Computed values

tetragonal SrS2 (I4/mcm, tetragonal) by GW (G0W0 from r²SCAN) => calculated band gap 3.13 eV [experimental value: SrS2 (C2/c): band gap 2.47 eV (nanostructure, diffuse reflectance)]
orthorhombic FeY3O6 (Cmc21, orthorhombic) by r²SCAN+U => bulk over shear modulus 2.25, longitudinal sound speed 6.73 km/s, transverse sound speed 3.56 km/s, mean sound speed 3.97 km/s, Debye temperature 499 K, minimum lattice thermal conductivity 1.4 W/(m K)
CuGaCl4 (P-42c) by r2SCAN meta-GGA => mean electron effective mass 0.53 electron masses
monoclinic Fr2H2Po (C2/c, monoclinic) by r²SCAN+rVV10 => mean electron effective mass 1.30 electron masses
cubic AuBa2As (Fm-3m, cubic) by r²SCAN+rVV10 => distance to the next valence band 0.66 eV
hcp Au by r2SCAN meta-GGA => interband ε2 (0.5 eV) 0.04, interband ε2 (0.75 eV) 0.08, interband ε2 (1 eV) 0.19, interband ε2 (1.25 eV) 0.60, interband ε2 (1.5 eV) 0.92, interband ε2 (2 eV) 2.6
monoclinic Ga3RuTi6 (P21/m, monoclinic) by r2SCAN meta-GGA => formation energy -0.48 eV per atom
triclinic C16H13BrFN3O2S (P-1, triclinic) by r²SCAN+rVV10 => mean Bader charge (C) 0.14 e, mean Bader charge (H) 0.09 e, mean Bader charge (O) -1.38 e, mean Bader charge (N) -1.01 e, mean Bader charge (S) 3.10 e, mean Bader charge (Br) -0.11 e
tetragonal Zn3HfSc2 (P4/mmm, tetragonal) by r2SCAN meta-GGA => nearest neighbours (Hf–Zn) 2.85 Å, nearest neighbours (Sc–Zn) 2.88 Å
CeAgF5 (C2/c) by r2SCAN meta-GGA => distance to the next conduction band 0.00 eV, hole mass 14 m_e, hole density of states mass 13 m_e, effective density of valence states at 300 K 1.1e+21 per cm³, distance to the next valence band 0.00 eV
monoclinic ZnPb2O2Br2 (C2/m, monoclinic) by r²SCAN+rVV10 => mean Bader charge (Pb) 1.31 e, mean Bader charge (Zn) 1.21 e, mean Bader charge (O) -1.24 e, mean Bader charge (Br) -0.68 e
monoclinic C8H7CuO2S (Pc, monoclinic) by r²SCAN+rVV10 => density 2.04 g/cm³